DFT results

tetragonal Zn$_{10}$NiSi$_{9}$P$_{20}$ (I$\bar{4}$) by DFT (r2SCAN) → average volume per atom 18.8 Å³ per atom
rhombohedral lanthanum oxide nitrate(10$\bar{1}$4) surface (R32) by DFT (r2SCAN) → semilocal ionisation potential IP = E$_{vac}$ − E$_{V}$ 5.90 eV, semi-local DFT electron affinity (EA) 3.76 eV
rhombohedral TaLaCa$_{2}$O$_{6}$ (R3) by DFT (r2SCAN) → calculated electronic band gap 4.84 eV
TlTaO4 (P2/c) by hybrid DFT (HSE06) → average volume per atom 12.8 Å³ per atom
orthorhombic Pd$_{3}$Ta (Pmmn) by DFT (r2SCAN) → modulus of elasticity in shear 76 GPa, modulus of elasticity 205 GPa
Zn8In3Ga5O20 (R3m) by DD-RSH-CAM with spin-orbit coupling → calculated electronic band gap 3.96 eV
In8SeS5Cl6 (Cm) by r²SCAN+rVV10 → total magnetic moment per atom 0.00 μB per atom
triclinic Y$_{7}$H$_{2}$O$_{7}$F$_{5}$ (P$\bar{1}$) by an estimate of Ce³⁺'s light (r²SCAN+U ΔSCF and a learned potential's force constants) → estimated Stokes shift of the Ce³⁺ emission 0.32 eV, est. emission FWHM per band (Ce³⁺ doublet, 300 K) 288 meV
Be4WN4 (R3m) by DFT (r2SCAN) → total magnetic moment per atom 0.00 μB per atom
rhombohedral ErKTe$_{2}$ (R$\bar{3}$m) by r²SCAN+rVV10 → bulk modulus B$_{0}$ 33 GPa
orthorhombic SbB$_{3}$O$_{6}$ (P2$_{1}$2$_{1}$2$_{1}$) by hybrid DFT (HSE06) → calculated electronic band gap 6.09 eV
rhombohedral TiPbCs$_{2}$O$_{4}$ (R$\bar{3}$m) by DFT (r2SCAN) → bulk modulus B$_{0}$ 31 GPa
Rb2Ba4Sr2Ti7O20Cl2 (Fmm2), (100) surface by r²SCAN+rVV10 → ionization potential 6.40 eV
ScHfCo6B4 (Pmmm) by DFT (r2SCAN) (remark: the magnetic order is undecided) → max. atomic moment 0.48 Bohr magnetons, μ_0M_s 0.02 T, magnitude of the spin polarization at the Fermi level 4 %, energy advantage of parallel spin alignment over the best alternative arrangement 2 meV per magnetic atom
triclinic ScBeZnMgNaSe$_{5}$ (P1) by hybrid DFT (HSE06) → calculated direct band gap 2.36 eV
tetragonal TiSiS (P4/nmm) by r²SCAN+rVV10 → average volume per atom 14.8 Å³ per atom
hexagonal Rh$_{3}$Ni$_{2}$Ca (P6/mmm) by DFT (r2SCAN) → average volume per atom 15.5 Å³ per atom
Lu3Hf2N4 (C2/m) by DFT (r2SCAN) → formation energy per atom -1.76 eV per atom
Lu2Co2O7 (Fd-3m) by hybrid DFT (HSE06) → calculated direct band gap 2.22 eV
tetragonal TiCoN$_{2}$ (I$\bar{4}$2d) by DFT (r2SCAN) → formation energy per atom -0.86 eV per atom
hexagonal Zr$_{8}$N$_{9}$ (P6$_{3}$/mmc) by DFT (r2SCAN) → bulk modulus B$_{0}$ 233 GPa
hexagonal KXe$_{34}$Cl(20$\bar{2}$1) surface (P$\bar{6}$m2) by r²SCAN+rVV10 (remark: perhaps lowered by a distortion) → surface energy γ 0.08 J/m^2
triclinic V$_{3}$Ca$_{2}$Sr$_{3}$O$_{13}$ (P$\bar{1}$) by r²SCAN+U → bulk modulus B$_{0}$ 76 GPa
orthorhombic ZnSr$_{2}$O$_{3}$ (Pnma) by hybrid DFT (HSE06) → calculated electronic band gap 4.05 eV